Calculated properties

formula	space group	system	theory	remark	result	expt.
B2 CoAl	Pm-3m	-	SevenNet-l3i5 (machine-learned potential)	-	bulk elastic modulus 183 GPa	bulk modulus 162 GPa
N2NbTi	P4/mmm, no. 123	(110) biaxial strain, ε = +0.8%	CHGNet 0.3.0 (machine-learned potential)	-	energy difference ΔE with respect to the unstrained lattice 1.051 meV per atom; average in-plane stress (tensile positive) 2.137 GPa	-
high-temperature clinoenstatite (MgSiO3)	C2/c	-	rigid-ion Morse (force field)	-	V/N 11.0 Å^3/atom	MgSiO3 (Pbca): volume 10.42 Å³/atom (diffraction)
GeS3SeSn	P3m1, no. 156	at the lattice parameters of TiSnS3Se	PBE+D3(BJ)	doubtful: the gap is so narrow that the bands may be inverted	directional harmonic mean hole mass ⟨1/mh*⟩⁻¹ 0.710 m0	-
NbReS2Te2	-	two-dimensional structure, in-plane strain: +2.4%, biaxial	GGA-PBEsol	doubtful	E_vac − E_CBM 3.90 eV	-
Al2La3O9Ti	Cmmm, no. 65	-	GGA-PBEsol	-	E_form -3.38 eV atom⁻¹	-
B4N3P	Cm	+3.6% shear strain between [010] and [100]	PBE0@PBE	-	calculated band gap Eg 2.96 eV	-
HfSnS4	P2/m	+3% biaxial strain in the (100) plane	r2SCAN+rVV10	without LO-TO splitting	top zone-centre optical mode 320 1/cm	-
Sn2GeSiO8	Cmm2	-	PBE0@PBE	-	calculated band gap Eg 4.03 eV	-
AuCuIn	F-43m, no. 216	at the lattice parameters of AuAgIn	r²SCAN	-	density of electronic states g(E) within roughly 0.2 eV on either side of the Fermi level 0.410 states/eV per atom	-
AlBiO3	R3m, no. 160	(0001) biaxial strain, ε = -1.2%	revTPSS	-	energy difference ΔE with respect to the unstrained lattice 4.225 meV per atom; average in-plane stress (tensile positive) -4.931 GPa	-
ordered Hf0.25Zr0.75O2	Pmm2, no. 25	(100) biaxial strain, ε = +1.6%	GGA-PBEsol	-	calculated band gap Eg 4.08 eV	-
GaSe	-	two-dimensional structure, uniaxial Δa/a0 = +1.6% at fixed transverse dimensions, with a the shortest lattice vector	GGA-PBEsol	-	⟨dNN⟩ 2.457 Å; separation of the outermost nuclei along the surface normal 4.782 Å; shortest Se–X distance (X in the first shell) 2.471 Å; maximum first-shell bond length around selenium 2.480 Å	-
ordered In0.5Al0.5N	P3m1, no. 156	-	WC	-	E_form -0.62 eV atom⁻¹	-
CaCl6LaNa	P312, no. 149	-	GGA-PBE	-	E_form -2.27 eV atom⁻¹	-
In2N5Sc2Y	R3m, no. 160	(0001) biaxial strain, ε = +3%	WC	-	directional harmonic mean hole mass ⟨1/mh*⟩⁻¹ 0.600 m0	-